Calculated properties

We ran r2SCAN+rVV10 on BaAs2 in P21/m and found that its average volume per atom is 28.8 Å³ per atom. In experiments on BaAs2 (Pc), the volume is 28.99 Å³/atom (diffraction).

We ran r2SCAN+rVV10 on HgMoN2 in P63mc and found that its average volume per atom is 12.3 Å³ per atom.